First-principles data

crystal & symmetry & system & method & remark & result & measured \\
\hline
Pb$_4$S$_3$Se & Pm$\bar{3}$m, #221 & - & MACE-MPA-0 (machine-learned potential) & - & formation energy -0.55 eV/atom & - \\
beta-N$_4$Si$_3$ & - & - & PBEsol & - & hole mass (harmonic mean over directions) 0.969 m_e & - \\
Al$_3$As$_3$In$_2$Sb$_2$ & R3m, #160 & - & PBEsol & - & density 4.719 g/cm³; mean distance to the nearest neighbour 2.549 Å; lattice constant a 4.261 Å; lattice constant c 52.30 Å; mean distance from the In site to its 4 nearest neighbours 2.705 Å & - \\
Cd$_5$S$_6$Zn & R3, #146 & ε$_{biax}$ = -1% in the (0001) plane & PBEsol & - & hole mass (harmonic mean over directions) 0.340 m_e; energy relative to the unstrained cell 1.793 meV/atom; mean in-plane stress, positive in tension -1.040 GPa & - \\
hexagonal diamond (C) & - & - & PBEsol & - & lowest optical phonon at the zone centre (negative if imaginary) 523.0 cm⁻¹ & - \\
AlBN$_2$ & R3m, #160 & - & LDA & - & volume 8.0 Å³/atom & - \\
InGaO3 & C2/m & - & LDA & - & formation energy -1.88 eV/atom & - \\
As$_4$S$_3$Se$_3$ & - & 2D sheet, +4% uniaxial strain along the shortest lattice vector, other dimensions fixed & PBEsol & - & hole mass (harmonic mean over directions) 0.660 m_e; energy relative to the unstrained cell 2.288 meV/atom; uniaxial stress, positive in tension 0.382 N/m & - \\
NaO$_2$STa & P4/mmm, #123 & ε$_{biax}$ = +2% in the (110) plane & MACE-MPA-0+D3(BJ) (machine-learned potential) & - & volume 15.9 Å³/atom & - \\
CSi$_6$Sn & P$\bar{4}$2m, #111 & - & MACE-MPA-0 (machine-learned potential) & without LO-TO splitting & highest zone-center phonon frequency 464 cm-1 & - \\
BaCuO$_2$ & Cmcm, #63 & - & r²SCAN+rVV10 & - & density of states within about 0.2 eV of the Fermi level 0.169 states/eV per atom & - \\
Ba$_2$O$_9$SrTi$_3$ & Cmmm, #65 & under uniaxial strain of -2.25% in the [001] direction, other dimensions fixed & rigid-ion Morse (force field) & - & energy relative to the unstrained cell 5.029 meV/atom; uniaxial stress, positive in tension -5.907 GPa & - \\
K2PbGeO4 & C2 & - & PBE0@PBE & - & calculated band gap 4.79 eV & - \\
Co$_2$CrSb$_2$Ti & R3m, #160 & ε_[11$\bar{2}$0] = +1.5%, uniaxial & vdW-DF & - & calculated band gap 0.00 eV & - \\
Sr2ZrHfO6 & P4/mmm & - & r2SCAN & - & mean electron effective mass 0.52 m_e & - \\
alpha-GeTe & R3m & +1.5% uniaxial strain along [11-20] & SCAN & - & energy relative to the unstrained cell 1.418 meV/atom; uniaxial stress, positive in tension 1.155 GPa & - \\
PdNi2GeSi2 & P4mm & at 4 GPa & r2SCAN & - & volume 12.6 Å³/atom & - \\
CdSnMgO3 & P4mm & at 4 GPa & PBE+D3(BJ) & - & hole mass (harmonic mean over directions) 0.647 m_e & - \\
CdTe & P6$_2$22, #180 & - & r2SCAN & - & volume 31.5 Å³/atom & CdTe (F-43m): volume = 34.01 Å³/atom (diffraction) \\
AlAsIn$_2$Sb$_2$ & P3m1, #156 & - & PBEsol & - & density 5.198 g/cm³; mean distance to the nearest neighbour 2.639 Å; lattice constant a 4.430 Å; lattice constant c 10.81 Å; mean distance from the Sb site to its 4 nearest neighbours 2.753 Å & - \\
ThCr2Si2-type As$_2$BaCo$_2$ & I4/mmm, #139 & - & LDA & - & net magnetic moment 0.18 μB/atom & - \\
Al$_3$GaIn$_2$N$_6$ & P3m1, #156 & - & LDA & - & bulk modulus 238 GPa & - \\
fcc Ag & - & - & PBE & - & elastic constant C44 46.19 GPa & C44 = 46.4 GPa (single crystal, 300 K, ultrasonic pulse-echo) \\
Br$_7$Ga$_4$ & R$\bar{3}$m, #166 & - & PBEsol & - & volume 30.4 Å³/atom & - \\